Simulation summary

r2SCAN+D4 run on MoTeSe(0001) surface (space group P-3m1, #164) finished: E_surf = 0.16 J/m2
HSE run on Lu4Al2O9 (space group P21/c) finished: calculated smallest direct gap = 5.79 eV
r2SCAN+rVV10 run on Mg2In12Sn10PTe23 (space group Imm2) finished: formation energy per atom = -0.36 eV atom⁻¹
G₀W₀@r2SCAN run on CaAl2Si2-type BaCd2As2, start: r²SCAN finished: minimum direct gap from r²SCAN-based G₀W₀ = 1.00 eV, r2SCAN-based G0W0 direct–fundamental gap difference = 0.00 eV; vs experimental value: band gap 0.73 eV (powder, photoluminescence)
r2SCAN+rVV10 run on MgBeTe2 (space group Pca21, #29) finished: formation energy per atom = -0.71 eV atom⁻¹
r²SCAN run on ordered Ba0.5Ca0.5UPt2 (space group P2/c, #13) finished: bulk modulus K = 64 GPa
r²SCAN run on Ti3NbC4 (space group Cmmm) finished: mass density = 5.66 g/cm^3, signed distance to the hull of all other phases (positive above) = 1 meV/atom, E_coh per atom = 7.28 eV atom⁻¹, DOS(E_F) = 0.22 per eV per atom
r²SCAN run on K2Nb5O9(001) surface (space group P4/mmm, #123) finished: E_surf = 0.95 J/m2
r²SCAN run on TiRe2FeAl2(001) surface (space group C2/m, #12) finished: E_surf = 2.24 J/m2
GGA-PBEsol run on TaNb2Au (space group P4/nmm) finished: formation energy per atom = -0.11 eV atom⁻¹
r2SCAN+rVV10 run on BaGaC3 (space group P6/mmm, #191) finished: volume = 16.6 Å^3/atom
r2SCAN+rVV10 run on Ta8Nb8InSe6S (space group Cm, #8) finished: mass density = 10.54 g/cm^3, signed distance to the hull of all other phases (positive above) = 22 meV/atom, E_coh per atom = 6.51 eV atom⁻¹, DOS(E_F) = 0.43 per eV per atom
r²SCAN run on HfTi3C4 (space group R-3m) finished: modulus of rigidity = 189 GPa, elastic modulus = 455 GPa
rev-vdW-DF2 run on Cu3Ga7Al4(NH3)4Te2Se16 (space group C2) finished: formation energy per atom = -0.52 eV atom⁻¹
r²SCAN run on Ba2Ni9B6 (space group R-3m, #166) finished: magnetic moment = 0.00 μB per atom
r2SCAN+U run on Mg10Mn3O16 (space group C2/m) finished: bulk modulus K = 142 GPa